First-principles data

GaAl2P3 [P3m1], Pb incorporated on the Al sublattice (PbAl) (site 2 of 2), 1 of 8 replaced / revPBE+D3 (remark: doubtful: it includes the strain energy of another functional's geometry) / substitution energy 2.55 eV
Li9Al4 [C2/m], (001) surface, 15.5 Å film / r2SCAN+D3(BJ) (remark: doubtful: it includes the strain energy of another functional's geometry) / E_surf 0.87 J/m²
barium disilicide [P6/mmm], (11-20) surface plane, 4.1 Å thick film / DFT-PBE / work function 2.80 eV
rock salt lead telluride [Fm-3m] / HSE06@PBE / theoretical VBM–CBM gap 1.14 eV; vs lab value: band gap = 0.31 eV (cubic, 298 K)
MnP-type platinum silicide / PET-OMat-S (machine-learned potential) / volume per atom 15.3 Å^3/atom; vs lab value: volume = 14.79 Å³/atom (diffraction)
MoWTaAs2P [Cm] / DFT-PBEsol (remark: doubtful: it includes the strain energy of another functional's geometry) / mixing energy relative to TaWMoP3 and TaWMoAs3 in the Amm2 structure 18.36 meV atom⁻¹
lithium sodium carbonate [C2/m] / DFT-PBEsol / maximum zone-centre vibrational frequency of the computational cell 1452 cm-1
ZnMg2O3, film with its surfaces parallel to the (10-10) planes, film thickness ~10 Å, {211}-oriented with respect to the parent cubic axes, Ca in place of the outermost Mg / HSE06@PBE / E_vac − E_VBM 4.22 eV
Zr2Hf2Ba4S11O [I4/mmm] / SevenNet-0 (machine-learned potential) / polycrystalline shear modulus in the Voigt-Reuss-Hill approximation 31.35 GPa / Young's modulus E in the Hill approximation 82.52 GPa / maximum zone-centre vibrational frequency of the computational cell 631.6 cm-1 / νH 0.316 / aggregate compressional wave velocity VP 4.903 km s⁻¹ / vt (polycrystal) 2.543 km s⁻¹
MnBi2Te4 [R-3m], sheet, 2 layers / LAK / net magnetic moment μ 0.71 μB/atom
Si4Ge3C [P-43m] / DFT-PBE / volume per atom 18.4 Å^3/atom
beta-nickel hydride, (110) surface plane, 11.7 Å thick film / DFT-PBEsol / work function 4.58 eV
hafnium oxide [Pca21], (100) surface plane, 7.8 Å thick film / DFT-PBEsol (remark: doubtful: a label or description may not fit the structure that was computed) / conduction band minimum below the vacuum level 3.18 eV; vs lab value: HfO2 (phase not stated): electron affinity = 2.5 eV
MnTiCaSrO6 [Pmmm] / WC / net magnetic moment μ 0.30 μB/atom
Al2In2Ba [Imm2], (010) surface plane, 9.5 Å thick film / DFT-PBEsol / E_surf 0.73 J/m²
Zr2CN [P4/mmm], neutral N-on-C antisite defect (NC), pure-element reservoirs, 32-atom supercell / DFT-PBEsol / formation energy -1.86 eV